How well do first-principles methods describe C13H4O2S5 (P-1)?

### Volume
| source | value | notes |
|---|---|---|
| r2SCAN+rVV10 | 12.99 Å³/atom | calculated |
| lab | 13.78 Å³/atom | 296 K, diffraction |